Computed values

Compound, Space group, Case, Theory, ΔE_f [eV atom⁻¹], measured
NbTcCl6, "C2, #5", -, r2SCAN+rVV10, -1.33, -
K4Cu4Sn5Sb7, "P3m1, #156", nonmagnetic calculation, r2SCAN, -0.24, -
Li5Cr2H13, "P1, #1", -, r2SCAN, -0.25, -
Sr2Sc2B2O5(BO3)2, "P-1, #2", -, r2SCAN, -3.17, -
Ba2InI3F2, "I4/mmm, #139", -, r2SCAN, -2.49, -
BaHfF6, "Cmme, #67", -, r2SCAN+rVV10, -4.22, -
BaMoF5, "C2/c, #15", -, r2SCAN+U, -3.38, -
C16 Zr2Ni, "I4/mcm, #140", -, PBE, -0.34, "formation enthalpy -0.3234 eV/atom (298 K, direct synthesis calorimetry)"
Y2CrO6, "Ccce, #68", -, r2SCAN, -3.01, -
La4O4SeS, "P2/m, #10", -, PBE, -3.12, -
CaCuGa, "Pnma, #62", -, r2SCAN, -0.38, -
Ti2FeCo2Sb2, P-4m2, -, r2SCAN, -0.36, -